DFT results

| Compound | Space group | System | measured | Method | Remark | Result |
|---|---|---|---|---|---|---|
| ZrSnPtS6 | P3m1 | - | - | r2SCAN+rVV10 | - | crystallographic density D_x 5.136 g/cm^3; average distance from each atom to its closest neighbor 2.508 Å; a 3.623 Å; c 16.99 Å; ⟨d_NN⟩ (Zr site, 6-fold coordination) 2.555 Å |
| Ga2GeSe5 | Cmcm | - | - | r2SCAN meta-GGA | - | crystallographic density D_x 4.539 g/cm^3; average distance from each atom to its closest neighbor 2.403 Å; a 5.812 Å; lattice constant b 13.85 Å; c 11.03 Å; avg. 1NN shell distance (Se site) 2.638 Å |
| LaFeIrSn2 | I-4m2 | - | - | r2SCAN meta-GGA | not the ground state | crystallographic density D_x 9.258 g/cm^3; average distance from each atom to its closest neighbor 2.788 Å; a 4.514 Å; c 10.99 Å; ⟨d_NN⟩ (Sn site, 4-fold coordination) 2.609 Å |
| cubic lanthanum cobaltite | Pm-3m | - | a = 3.82 Å (diffraction); LaCoO3 (perovskite, R-3c): density = 7.3 g/cm³ (from unit-cell volume) | r2SCAN meta-GGA | - | crystallographic density D_x 7.365 g/cm^3; average distance from each atom to its closest neighbor 2.064 Å; a 3.813 Å; ⟨d_NN⟩ (Co site, 6-fold coordination) 1.906 Å |
| Cd2HgS3 | Imm2 | - | - | r2SCAN meta-GGA | - | crystallographic density D_x 5.612 g/cm^3; average distance from each atom to its closest neighbor 2.552 Å; a 4.180 Å; lattice constant b 12.52 Å; c 5.897 Å; ⟨d_NN⟩ (S site, 4-fold coordination) 2.556 Å |
| BaLaSn2O6 | P4/mmm | - | - | r2SCAN meta-GGA | doubtful | crystallographic density D_x 6.909 g/cm^3 |
| delta-Lu6UO12 | - | - | - | DFT (PBEsol) | - | crystallographic density D_x 9.826 g/cm^3; average distance from each atom to its closest neighbor 2.131 Å; a 9.739 Å; c 9.134 Å; ⟨d_NN⟩ (Lu site, 7-fold coordination) 2.303 Å |
| SnBiSbTe4 | P21/m | - | - | r2SCAN+rVV10 | - | crystallographic density D_x 6.792 g/cm^3; average distance from each atom to its closest neighbor 3.044 Å; a 7.591 Å; lattice constant b 4.379 Å; c 14.34 Å; angle β between the conventional lattice vectors a and c 100.1 deg |
| PbGe3C | Imm2 | - | - | r2SCAN meta-GGA | - | crystallographic density D_x 7.394 g/cm^3; average distance from each atom to its closest neighbor 2.311 Å; a 3.277 Å; lattice constant b 22.32 Å; c 5.367 Å; ⟨d_NN⟩ (Pb site, 8-fold coordination) 3.136 Å |
| ordered Mg0.25Hg0.75S0.5Se0.5 | R3m | - | - | r2SCAN meta-GGA | - | crystallographic density D_x 8.105 g/cm^3; average distance from each atom to its closest neighbor 2.751 Å; a 3.931 Å; c 38.95 Å; ⟨d_NN⟩ (Hg site, 6-fold coordination) 2.821 Å |
| lutetium fluoride | P63/mmc | - | LuF3 (Pnma): density = 8.3 g/cm³ | DFT (PBEsol) | - | crystallographic density D_x 8.790 g/cm^3; average distance from each atom to its closest neighbor 2.225 Å; a 3.853 Å; c 6.818 Å; ⟨d_NN⟩ (Lu site, 11-fold coordination) 2.386 Å |
| DyAgSe2 | R-3m | - | DyAgSe2 (tetragonal, AgYbS2 type, I41md): density = 7.29 g/cm³ (X-ray) | DFT (PBEsol) | - | crystallographic density D_x 7.809 g/cm^3; average distance from each atom to its closest neighbor 2.833 Å; a 4.131 Å; c 18.49 Å; ⟨d_NN⟩ (Ag site, 6-fold coordination) 2.827 Å |
| Y4BiTe3 | Cmmm | - | - | r2SCAN meta-GGA | - | crystallographic density D_x 6.582 g/cm^3; average distance from each atom to its closest neighbor 3.101 Å |
| Rh3Co | Pm-3m | -0.75% uniaxial strain along [110] | - | DFT (PBEsol) | - | crystallographic density D_x 11.88 g/cm^3; average distance from each atom to its closest neighbor 2.612 Å; d_min(Rh–first shell) 2.612 Å; longest Rh bond length in the first coordination shell 2.633 Å; average strain perpendicular to the loading direction 0.188 % |
| ordered ZrS1.5Se0.25Te0.25 | P3m1 | - | - | r2SCAN+rVV10 | - | crystallographic density D_x 4.375 g/cm^3; average distance from each atom to its closest neighbor 2.604 Å; a 3.723 Å; c 24.16 Å; ⟨d_NN⟩ (Zr site, 6-fold coordination) 2.625 Å |
| Cu3Ge | Pm-3m | - | - | DFT (PBEsol) | - | crystallographic density D_x 8.916 g/cm^3; average distance from each atom to its closest neighbor 2.588 Å; a 3.660 Å; ⟨d_NN⟩ (Cu site, 12-fold coordination) 2.588 Å |
| PdAu6In | I4/mmm | - | - | r2SCAN meta-GGA | - | crystallographic density D_x 16.62 g/cm^3; average distance from each atom to its closest neighbor 2.870 Å; a 4.058 Å; c 17.03 Å; ⟨d_NN⟩ (In site, 12-fold coordination) 2.906 Å |
| Hg4Sn4PNAs6 | P1 | - | - | DFT (PBEsol) | - | crystallographic density D_x 7.098 g/cm^3; average distance from each atom to its closest neighbor 2.455 Å; a 7.120 Å; lattice constant b 7.237 Å; c 8.443 Å |
| MgZnSe2 | Cm | - | - | HSE06 hybrid DFT | - | crystallographic density D_x 4.160 g/cm^3; average distance from each atom to its closest neighbor 2.496 Å |
| CrNi3As2 | Ibam | - | - | r2SCAN meta-GGA | - | crystallographic density D_x 8.033 g/cm^3; average distance from each atom to its closest neighbor 2.367 Å; a 5.168 Å; lattice constant b 11.69 Å; c 5.173 Å; avg. 1NN shell distance (Ni site) 2.507 Å |
| Li2Ga2S3Te | C2 | - | - | DFT (PBEsol) | - | crystallographic density D_x 3.597 g/cm^3; average distance from each atom to its closest neighbor 2.357 Å; a 11.84 Å; lattice constant b 5.648 Å; c 5.862 Å; angle β between the conventional lattice vectors a and c 117.3 deg |
| CaMgO4 | P-1 | P-1 order with 58% unlike pairs | - | HSE06 hybrid DFT | - | crystallographic density D_x 3.167 g/cm^3; average distance from each atom to its closest neighbor 1.711 Å; a 7.223 Å; lattice constant b 7.220 Å; c 7.233 Å |
| RuAl3 | P63/mmc | - | - | r2SCAN meta-GGA | - | crystallographic density D_x 4.965 g/cm^3; average distance from each atom to its closest neighbor 2.520 Å; a 4.207 Å; c 7.945 Å; ⟨d_NN⟩ (Ru site, 11-fold coordination) 2.656 Å |
| Co2Pd2Cu3 | Imm2 | - | - | DFT (PBEsol) | - | crystallographic density D_x 10.19 g/cm^3; average distance from each atom to its closest neighbor 2.529 Å; a 2.615 Å; lattice constant b 3.590 Å; c 18.11 Å; ⟨d_NN⟩ (Cu site, 12-fold coordination) 2.576 Å |
| CaZrP2O8 | C2/m | - | - | HSE06 hybrid DFT | - | crystallographic density D_x 3.335 g/cm^3; average distance from each atom to its closest neighbor 1.633 Å; a 8.269 Å; lattice constant b 5.339 Å; c 7.247 Å; angle β between the conventional lattice vectors a and c 89.75 deg |
| HfNiC2 | P4/nmm | - | - | r2SCAN meta-GGA | - | crystallographic density D_x 10.80 g/cm^3; average distance from each atom to its closest neighbor 1.762 Å; a 3.336 Å; c 7.214 Å; ⟨d_NN⟩ (Hf site, 5-fold coordination) 2.326 Å |
| PbWF6 | R-3 | - | - | DFT (PBEsol) | - | crystallographic density D_x 5.948 g/cm^3; average distance from each atom to its closest neighbor 2.019 Å; a 5.471 Å; c 16.32 Å; ⟨d_NN⟩ (W site, 6-fold coordination) 1.953 Å |
| MnWCr10 | P-1 | - | - | r2SCAN meta-GGA | - | crystallographic density D_x 8.982 g/cm^3; average distance from each atom to its closest neighbor 2.433 Å; a 4.741 Å; lattice constant b 5.716 Å; c 6.233 Å; ⟨d_NN⟩ (Mn site, 14-fold coordination) 2.638 Å |
| Cr2MoZn12 | I4/m | - | - | DFT (PBEsol) | - | crystallographic density D_x 7.769 g/cm^3; average distance from each atom to its closest neighbor 2.657 Å; a 6.006 Å; c 11.67 Å; ⟨d_NN⟩ (Zn site, 12-fold coordination) 2.708 Å |
| BaMnFeP2O8 | R3 | - | - | r2SCAN meta-GGA | not the ground state | crystallographic density D_x 4.491 g/cm^3; average distance from each atom to its closest neighbor 1.733 Å; a 4.928 Å; c 23.11 Å; ⟨d_NN⟩ (Mn site, 6-fold coordination) 2.167 Å |
| Pb3Mg2Se2Te3 | Immm | - | - | r2SCAN meta-GGA | - | crystallographic density D_x 6.816 g/cm^3; average distance from each atom to its closest neighbor 2.931 Å; a 4.233 Å; lattice constant b 6.354 Å; c 21.94 Å; ⟨d_NN⟩ (Mg site, 6-fold coordination) 2.958 Å |
| TaOBr2I | C2/m | - | - | rev-vdW-DF2 | - | crystallographic density D_x 5.811 g/cm^3; average distance from each atom to its closest neighbor 2.335 Å; a 13.63 Å; lattice constant b 3.855 Å; c 11.80 Å; angle β between the conventional lattice vectors a and c 116.9 deg |